First-principles data

Crystal, Space group, Functional, Bulk modulus B0 [GPa], experiment
Cu2MgV2O8, P21/c, r2SCAN, 101, -
SiBPN4, R3, r2SCAN, 222, -
NaSb, P2_1/c, r2SCAN+rVV10, 24, -
La2Cu4AsP3, P-4m2, r2SCAN, 108, -
Sc5Cu4Al, P4/mmm, r2SCAN, 92, -
Cd5(AsO4)3Cl, P6_3/m, r2SCAN, 95, -
GdVO4, P4/nbm, r2SCAN, 148, "GdVO4 (I41/amd): bulk modulus = 114.6 GPa (powder, ultrasonic measurements)"
LiCrGe2O6, C2/c, r2SCAN+U, 117, -